Simulation summary

PBEsol predicts that a sheet of Ba4Zr3SnP4Cl4 has a calculated electronic band gap of 0.00 eV. PBE0@PBE gives trigonal In2Ga2SSe3 (P3m1) a calculated largest E_g near the Fermi energy of 1.829 eV and a calculated E_gap (HOMO-LUMO) of 1.829 eV. HSE06@PBE gives the 2H-silicon (11-20) surface (hydrogen-terminated film, 7.7 Å thick) a calculated lowest direct bandgap of 2.628 eV. Experimentally, bulk Si (Fd-3m) has a smallest direct gap of 3.29 eV (single crystal, 300 K, low-field Schottky-barrier electroreflectance). LDA gives a neutral Sc vacancy in alpha-ScHO2 (Pnma) (32-atom cell) a total magnetic moment per cell of 3 Bohr magnetons and a maximum local spin moment of 0.620 Bohr magnetons. PBEsol predicts that the t-hafnium oxide (100) surface (thickness t = 3.6 Å) has an electron affinity (EA) of 2.25 eV. As measured, HfO2 (phase not stated) has an electron affinity of 2.5 eV. MACE-MPA-0 (machine-learned potential) gives S_{i}× in trigonal W2Mo2SSe7 (P3m1) (36-atom cell, μ_i = μ_i(pure element)) (remark: doubtful: it includes the strain energy of another functional's geometry) a defect formation enthalpy ΔH_f of 3.01 eV. r²SCAN0 predicts that cubic SrCaTi2O6 (Fm-3m) has a calculated electronic band gap of 4.49 eV. vdW-DF-cx predicts that the (11-20) surface of InGa2As3 (P3m1) (8.3 Å film) (remark: doubtful: it includes the strain energy of another functional's geometry) has a surface formation energy of 0.65 J m⁻². PBEsol gives Tl4Ga4Se2TeS5 (Pm) an E_f of -0.54 eV per atom. PBEsol gives monoclinic YScInGaN4 (P2/m) (remark: doubtful: it includes the strain energy of another functional's geometry) an E_f of -0.89 eV per atom. AM05 gives orthorhombic Mn3Cu3Sn2 (Amm2) an electronic density of states near the Fermi level (within about 0.4 eV) of 0.745 states/eV per atom, a spin polarisation of the electronic states near the Fermi level of -19.04 % and a maximum local spin moment of 2.798 Bohr magnetons. LAK predicts that a neutral Ta vacancy in TiTaAl6 (P4/mmm) (32-atom cell) has an electronic density of states near the Fermi level (within about 0.4 eV) of 0.283 states/eV per atom. PBEsol gives a (010) film of TiSi (about 8 Å thick, with Zr for the outermost Ti) an electronic density of states near the Fermi level (within about 0.2 eV) of 0.644 states/eV per atom. r2SCAN predicts that the monoclinic Rb4PdPtC4 (010) surface (C2/m) (thickness t = 5.3 Å) has a calculated electronic band gap of 0.87 eV. WC predicts that titanium nitride (TiN) (remark: doubtful: it includes the strain energy of another functional's geometry) has an E_f of -2.15 eV per atom. When TiN (Fm-3m) is measured, the formation enthalpy is -336 kJ/mol (NaCl type, 298 K). PBEsol gives Ta6Fe7 mu phase an E_f of -0.25 eV per atom. PBEsol gives Sb_{Bi} (7-fold site) in triclinic MnBi2Se4 (P-1) (substitution level 1/8) (remark: not the ground state) a total magnetic moment per cell of 20 Bohr magnetons and a maximum local spin moment of 4.136 Bohr magnetons. PBEsol gives wurtzite zinc selenide (P6_3mc) (at a (0001) biaxial strain of +2%) a calculated largest E_g near the Fermi energy of 0.959 eV and a calculated E_gap (HOMO-LUMO) of 0.959 eV. In the lab, unstrained ZnSe (wurtzite, P63mc) shows a band gap of 2.8 eV (300 K, direct). PET-OMat-S (machine-learned potential) gives orthorhombic MoPtNi (Imm2) a V/N of 13.9 Å³/atom. PBEsol predicts that a neutral Si vacancy in alpha-quartz SiO2 (P3121) (27-atom cell, O-rich) has a defect formation enthalpy ΔH_f of 7.69 eV. PET-MAD-S 1.6 (machine-learned potential) predicts that In2GaAlN4 (R3m) has an E_f of -0.53 eV per atom. PBE+D3(BJ) gives alpha-SnO (P4/nmm) an a of 3.822 Å, a c-axis length of 4.739 Å, a crystallographic density D_x of 6.462 g cm⁻³, a ⟨d_NN⟩ of 2.235 Å and an average spacing between neighboring layers of 4.739 Å. As measured, SnO (P4/nmm) has a = 3.804, c = 4.826 Å (tetragonal PbO (B10) type) and a density of 6.446 g/cm³ (tetragonal). PBEsol predicts that Ta_{Nb} in delta′-niobium nitride (P6_3/mmc) (x_Ta = 5.56%) has an electronic density of states near the Fermi level (within about 0.4 eV) of 0.206 states/eV per atom. PW91 gives a film with its surfaces parallel to the (111) planes of cobalt (Co) (thickness ~8 Å, Pd replacing the outermost Co atoms) a calculated electronic band gap of 0.00 eV.